Formula; Symmetry; System; measured; Functional; Result
ZrPtS4; P2/m; +2% uniaxial strain along [010]; -; PET-OMAD-S+D3(BJ) (machine-learned potential); "total energy per atom referenced to zero strain 3.236 meV atom⁻¹; σ (uniaxial, tension positive) 2.773 GPa"
Na₂TaNbO₆; R3, rhombohedral; -3% biaxial strain parallel to (0001); -; DFT-PBEsol; theoretical minimum direct energy gap 2.931 eV
zinc-blende gallium nitride; F4̄3m, cubic; -; GaN (P63mc): bulk modulus 210 GPa (isotropic average of measured elastic constants); PET-OMat-S+D3(BJ) (machine-learned potential); B_0 175 GPa
TaNbP₂; Imm2, orthorhombic; -; -; PET-MAD-S 1.6 (machine-learned potential); lowest ω_opt(Γ) (< 0 if imaginary) 147.4 cm^-1